Formula  Space group  Case  measured  Theory  Remark  Result
Ga3AlSb4  Amm2  -1.2% uniaxial strain along [001]  -  SOGGA  -  lowest ω_opt(Γ) (< 0 if imaginary) 35.42 cm-1
K4SiGeAs4  I222  -  -  AM05  -  cell volume per atom 30.4 Å³ per atom
F6Li2MoNa  R-3, rhombohedral  +3% uniaxial strain along [0001]  -  DFT (LDA)  -  highest spin moment of any atom 2.506 Bohr magnetons
Ga5N4Sb  Imm2, orthorhombic  -  -  hybrid DFT (HSE06)  -  computed electronic band gap 0.00 eV
Pt2RuZn  P4/mmm, tetragonal  -  -  PET-MAD-S 1.6 (machine-learned potential)  without LO-TO splitting  maximum zone-center phonon frequency (no LO-TO splitting) 205 cm-1
CoP4PtW2  P-3m1, trigonal  -  -  OFR2  -  density of states N(E) averaged over approximately EF ± 0.2 eV 0.314 states/eV per atom
Ni3Pt2  R-3m, rhombohedral  -  -  EAM (force field)  without LO-TO splitting  maximum zone-center phonon frequency (no LO-TO splitting) 285 cm-1
Ca2CuPd  Fm-3m, cubic  -  -  DFT (r2SCAN)  -  density of states N(E) averaged over approximately EF ± 0.2 eV 0.471 states/eV per atom; ⟨vF⟩ 6.763 10⁵ m/s; ħω_p (directional average) 5.773 eV; direction-averaged ρλ 12.30 10⁻¹⁶ Ω m²
AtBaHO  C2/m, monoclinic  -  -  DFT (PBEsol)  -  one-third of the trace of the high-frequency dielectric tensor 3.752; n∞ (orientational average) 1.937
La2TiNbGe2  P-4m2  -  -  hybrid DFT (HSE06)  -  elastic modulus C33 53.80 GPa; elastic modulus C44 27.95 GPa; ν_VRH 0.250; longitudinal sound velocity vl (polycrystalline) 3.825 km s⁻¹; S-wave velocity of the polycrystalline material 2.210 km s⁻¹; Debye temperature ΘD from the average sound velocity 253.8 K
rock-salt MgO  -  +3% shear strain between [001] and [110]  unstrained MgO (Fm-3m): static permittivity 9.8 (at 10 GHz)  DFT (r2SCAN)  -  εs 9.8
Ge4Pt4STe3  R3, rhombohedral  -  -  DFT (r2SCAN)  -  ΔEf -0.48 eV/atom
LiAlC  F-43m  -  -  RPA@r²SCAN  -  ΔEf -0.27 eV/atom
zinc-blende MgSe  -  +2.4% biaxial strain in the (111) plane  -  DFT (r2SCAN)  -  strain energy per atom 8.433 meV/atom; mean in-plane stress (negative in compression) 2.095 GPa
Mo2NbRu9  P-3m1, trigonal  -  -  r²SCAN-L  -  cell volume per atom 14.4 Å³ per atom
Pd7Sn  Fm-3m, cubic  -  -  hybrid DFT (HSE06)  without LO-TO splitting  maximum zone-center phonon frequency (no LO-TO splitting) 221 cm-1
AsCuK5Sb  R3m, rhombohedral  -  -  hybrid DFT (HSE06)  -  lowest ω_opt(Γ) (< 0 if imaginary) 41.76 cm-1
MnRuNiAl  F-43m  +1.5% uniaxial strain along [001]  -  hybrid DFT (HSE06)  without LO-TO splitting  maximum zone-center phonon frequency (no LO-TO splitting) 302 cm-1
F4MnRb2  I4/mmm, tetragonal  -  -  rMS-RPBEl  not the ground state  net magnetic moment μ 0.71 μB/atom
Se3TeW2  P3m1, trigonal  -  -  r²SCAN+rVV10  without LO-TO splitting  maximum zone-center phonon frequency (no LO-TO splitting) 303 cm-1
Mo3Nb4Ru  P4/mmm, tetragonal  -  -  DFT (r2SCAN)  -  theoretical density 9.578 g/cm3; average nearest-neighbor distance 2.772 angstrom; a 3.205 angstrom; cell parameter along the c axis 12.84 angstrom; average Ru-site bond length (8 nearest neighbors) 2.775 angstrom
CrCu5  Cmmm  on the lattice of CrRh5  -  AM05  -  net magnetic moment μ 0.66 μB/atom
YCu4Al  F-43m  -  -  DFT (LDA)  -  cell volume per atom 14.0 Å³ per atom
La2PdZnAs2O2  P-4m2  -  -  PBEsol+DMFT  -  computed electronic band gap 0.00 eV
Cl4GeNa2  Cmmm, orthorhombic  -  -  PET-OMat-S (machine-learned potential)  -  bulk modulus B 16 GPa
CdZnSeTe  R3m  +0.8% biaxial strain in the (10-10) plane  -  DFT (r2SCAN)  -  cell volume per atom 29.0 Å³ per atom
RbAcSeTe  R3m  -  -  PET-OMat-S (machine-learned potential)  -  bulk modulus B 25 GPa
HfSe6Ti2  P-31m, trigonal  -  -  DFT (LDA)  -  density of states N(E) averaged over approximately EF ± 0.4 eV 0.342 states/eV per atom
AlCa2Mg3  R-3m, rhombohedral  -  -  PET-OMAD-S (machine-learned potential)  -  bulk modulus B 32 GPa
AlCuNbNi  F-43m, cubic  -  -  DFT (LDA)  -  cell volume per atom 13.0 Å³ per atom
HfNi6Sn  P4/mmm, tetragonal  -  -  DFT (PBEsol)  -  room-temperature resistivity 18.1 micro-ohm cm
WZ InP  -  +1.5% uniaxial strain along [1-100]  unstrained InP (F-43m): volume 25.03 Å³/atom (diffraction)  GFN1-xTB (tight binding)  -  cell volume per atom 26.9 Å³ per atom